[SOGGA] ZrAgAl in P-6m2, No. 187 (remark: without LO-TO splitting): top zone-centre optical mode = 319 cm⁻¹
[SOGGA] AuCrO2 in Cmcm, No. 63: average volume per atom = 11 Å^3/atom
[HSE06] MgCd2ZnO4 in R3m, No. 160, applied [0001]–[11-20] shear of +1.8%: calculated band gap = 1.5 eV
[r²SCAN] Ag3SbS2Te2 in C2, No. 5: wavenumber of the lowest-lying optical phonon at the Brillouin zone centre (negative if imaginary) = 23.69 cm⁻¹
[PBEsol] BaSrSbCl in R3m, No. 160 (remark: doubtful): static dielectric constant κ = 19
[EAM (force field)] PtNiCu6 in P4/mmm, No. 123 (remark: without LO-TO splitting): top zone-centre optical mode = 287 cm⁻¹
[r2SCAN+rVV10] MgHgS2 in R3m: ΔH_f = -0.9 eV per atom
[PBEsol] body-centered cubic V: average volume per atom = 13 Å^3/atom; vs experimental value: volume 13.88 Å³/atom (diffraction)
[optB88-vdW] Hf3MoN4 in I4/mmm: calculated band gap = 0.0 eV
[r2SCAN+D3(BJ)] GaBP2 in P3m1, No. 156, +2% axial strain in the [1-100] direction: calculated band gap = 0.5 eV
[PET-OMAD-S (machine-learned potential)] HfZrTa2Ge2 in I4mm: average volume per atom = 18 Å^3/atom
[r2SCAN+D3(BJ)-ATM] SrCaAl4O8 in F-43m, No. 216: directionally averaged hole effective mass (harmonic mean) = 2.434 mₑ
[r2SCAN+rVV10] B3N2As in I-4m2, No. 119: average volume per atom = 8 Å^3/atom
[rVV10] TaPt2S3Se3 in P3m1, No. 156, -1.6% axial strain in the [1-100] direction: calculated band gap = 0.0 eV
[r²SCAN] Y2ZrZn in P4mm, No. 99: ΔH_f = -0.1 eV per atom
[r2SCAN+D3(BJ)-ATM+SOC] KLuSe2 in P-3m1, No. 164, biaxial ε_∥ = +1%, (10-10) plane: strain energy E_s = 1.540 meV per atom, mean in-plane stress (negative in compression) = 0.875 GPa